Within r²SCAN, NiPdGe2 (No. 31) (-1.5% equibiaxial strain in (001)) is found to have a calculated band-gap energy of 0.0 eV.

alpha-cristobalite SiO2 (No. 92) was studied in GGA-PBE, where its calculated direct band gap equals 5.504 eV. In experiments on SiO2 (P42/mnm), the optical gap is 8.75 eV (single crystal, 290 K, optical absorption threshold).

wurtzite BP (+1% equibiaxial strain in (0001)) was studied in GGA-PBE, where its static relative permittivity equals 9. As measured, unstrained BP (phase not stated) has a static permittivity of 11 (zero frequency).

CuSbS2 (Pnma) (+1% uniaxial strain along [001]) was studied in GGA-PBEsol, where its lattice constant a equals 5.998 Å, its length of lattice vector b equals 3.751 Å, its c-axis length equals 14.28 Å, its D_calc equals 5.157 g cm⁻³, its mean nearest-neighbour (NN) spacing equals 2.321 Å and its shortest Cu–neighbor distance in the first coordination shell equals 2.259 Å. In the lab, CuSbS2 (Pnma) shows a = 6.016, b = 3.797, c = 14.499 Å (powder XRD, on the paper's own axes). In the lab, unstrained CuSbS2 (chalcostibite, Pnma) shows a density of 5.01 g/cm³ (calculated from X-ray cell).